Computed values

Calculations on RuLi2Sb2 in Cmcm with PET-OMAD-S (machine-learned potential) yield an E_f of -0.17 eV/atom. With GGA-PBEsol, we obtain for PbSi5Ge6 in Cm a theoretical energy gap of 0.00 eV. With r²SCAN, we obtain for the (010) surface of Cd5SeTe4 in R3m (9.3 Å film) (remark: doubtful: it includes the strain energy of another functional's geometry) a γ_surf of 0.26 J m-2. With GGA-PBEsol, we obtain for SnCuAg2 (100) in Pmn21 (thickness t = 9.2 Å) a work function Φ of 4.53 eV. Calculations on Al2InSb3 (11-20) in P3m1 (thickness t = 8.9 Å) with HSE06@PBE yield a theoretical direct band gap of 1.757 eV. Calculations on In4TeSeS2 in Pm with r2SCAN+D4 (remark: doubtful: it includes the strain energy of another functional's geometry) yield an E_f of -0.63 eV/atom. Calculations on Ag4MgLi3 in Im-3m with GGA-PBEsol yield a theoretical energy gap of 0.00 eV. With PBE+D3(BJ), we obtain for La8O4Se7S in P1 (remark: doubtful: it includes the strain energy of another functional's geometry) an E_mix (ref. La2OSe2 and La2OS2, both P21/c) of -0.964 meV per atom. Calculations on tungsten mononitride (10-10) in P63mc (thickness t = 10.0 Å) with WC (remark: doubtful: it includes the strain energy of another functional's geometry) yield a γ_surf of 1.42 J m-2. With LDA, we obtain for a Sn dopant on a Pb site in orthorhombic lead chloride (1-in-8 replacement) (remark: doubtful: it includes the strain energy of another functional's geometry) a substitution energy of 0.47 eV. With GGA-PBEsol, we obtain for SnMgAs2 (11-20) in R3m (thickness t = 4.3 Å) a γ_surf of 0.46 J m-2. Calculations on β-tin nitride (0001) in P63/m (thickness t = 8.6 Å) with HSE06 (remark: doubtful: the cell's symmetry or starting geometry may have kept it from a lower structure) yield a theoretical direct band gap of 1.022 eV. Experimentally, bulk Sn3N4 (Fd-3m) has a band gap of 1.6 eV (powder, soft X-ray absorption and emission spectroscopy). Calculations on L21 SnFe2Ti with GGA-PBEsol yield an electronic density of states near the Fermi level (within about 0.4 eV) of 0.425 states/eV per atom. Calculations on a freestanding sheet of cadmium chloride in R-3m (2 layers thick) with HSE06 yield an electron affinity χ of 3.69 eV. Calculations on MoSSe in P-6m2 with PBE0@PBE yield a theoretical widest band gap in the vicinity of the Fermi level of 1.849 eV and a theoretical occupied-unoccupied gap of 1.849 eV. Experimentally, MoSSe (P3m1) has an optical gap of 1.78 eV (film, 1 layer, 0 K, photoluminescence of the neutral exciton). With HSE06@PBE, we obtain for the (010) surface of Al2B3P5 in Cm (5.1 Å film) a theoretical energy gap of 0.74 eV.